First-principles data

[PBEsol] Y3AgZn2 (P4/mmm), (110) surface, 7.5 Å film: work function = 3.53 eV
[HSE06] Y2ScIn3Se6 (#12): shortest distance between two atoms = 2.742 Å
[PBEsol] SrAl2As2 (#166), neutral V_Sr defect, 35-atom simulation cell, with respect to the elemental phases: formation energy = 3.08 eV
[PBEsol] tetragonal triuranium silicide: density of states within about 0.2 eV of the Fermi level = 2.097 states/eV per atom
[r2SCAN] InGa3Al2P6 (#21), neutral Al_Ga defect (site 1 of 2), 24-atom simulation cell, with respect to the elemental phases: formation energy = -0.47 eV
[r2SCAN] NbB3 (C2/c), W substituting for Nb, 8.33% W: density of states within about 0.4 eV of the Fermi level = 0.237 states/eV per atom
[r2SCAN] Rb2AlGaSe3S (P1): volume = 31.3 Å³/atom
[HISS] BaV2F6 (P-31m) (remark: not the ground state): computed band gap = 4.19 eV
[HSE06] CdSn5TeS5 (#8): computed band gap = 1.06 eV
[HSE06] BaMg2AgZn(100) (#107), 4.6 Å thick (remark: doubtful): density of states within about 0.2 eV of the Fermi level = 0.488 states/eV per atom
[r2SCAN] Hf2FeIn(110) (#123), 10.7 Å thick: computed band gap = 0.00 eV
[WC] sillimanite (Al2SiO5) (remark: doubtful: it includes the strain energy of another functional's geometry): formation energy = -2.96 eV/atom [experimental value: formation enthalpy -2590 kJ/mol (298.15 K, solution calorimetry and heat capacities)]
[r2SCAN] Sc3Zr(110) (#123), 11.3 Å thick: density of states within about 0.2 eV of the Fermi level = 1.696 states/eV per atom
[r2SCAN] NbPdSi (#62), Co_Pd defect, 1 in every 8 substituted: substitution energy = 0.30 eV
[HSE06] In2ZrSe3 (#11), 2D sheet, N = 2 layers: computed band gap = 0.35 eV
[r2SCAN] cadmium diarsenide (#98), Au_As defect, 1 in every 16 substituted: substitution energy = 1.35 eV
[PBEsol] LaAsP(001) (#14), 10.1 Å thick: surface energy = 1.07 J/m2
[HSE06] Ti2Te(110) (#139), 12.3 Å thick: work function = 3.54 eV
[LDA] Ga5NAs4 (Imm2), (100) surface, 3.8 Å film: ionization potential = 5.60 eV
[PBEsol] Nb8Al (Fmmm), neutral Nb-on-Al antisite, 36-atom cell, Al-rich: formation energy = 0.33 eV
[r2SCAN+D3(BJ)] Mg3Zn4S2Se5 (R3m), neutral Zn vacancy (site 1 of 4), 42-atom cell (remark: doubtful: the moment doesn't fit the electron count, so bands are partly filled on this k-mesh): net spin moment of the cell = 1.75 μB, largest spin moment on one atom = 0.303 μB
[PBEsol] Ni3AsS(110) (#26), 9.5 Å thick: work function = 4.85 eV
[HSE06] YSc2Ir3 (P4/mmm), (110) surface, 6.8 Å film (remark: doubtful): density of states within about 0.2 eV of the Fermi level = 0.362 states/eV per atom
[LDA] Ti3MoC3N (#160) (remark: doubtful: it includes the strain energy of another functional's geometry): formation energy = -1.05 eV/atom
[r2SCAN] Sc4PdGa3 (P4/mmm): lattice constant a = 3.337 Å, lattice constant c = 13.26 Å
[PBEsol] MnFe2Ni3(110) (#38), 4.9 Å thick: mean distance to the nearest neighbour = 2.379 Å, distance between the film's outermost nuclei = 3.774 Å, shortest distance between two atoms = 2.308 Å
[N12] PbCd2ZnSe4 (#8): computed smallest direct gap = 1.052 eV
[HSE06] WIr (#123): computed band gap = 0.00 eV
[r2SCAN] Cs2CaSe2 (#15), P_Se defect, 1 in every 12 substituted (remark: doubtful: two programs disagree under PBEsol): largest spin moment on one atom = 0.597 μB
[SevenNet-0 (machine-learned potential)] Nb4AlC2P (#187): elastic constant C44 = 69.62 GPa, Poisson's ratio (Hill average) = 0.334, longitudinal speed of sound in a polycrystal = 6.161 km/s, transverse speed of sound in a polycrystal = 3.074 km/s, elastic Debye temperature = 422.6 K
[BEEF-vdW] Hf2ZrNbN3(11-20) (#160), 6.3 Å thick (remark: doubtful: it includes the strain energy of another functional's geometry): surface energy = 2.21 J/m2
[PBEsol] Nb7Ru (I4/mmm), (100) surface, 4.6 Å film: density of states within about 0.2 eV of the Fermi level = 1.315 states/eV per atom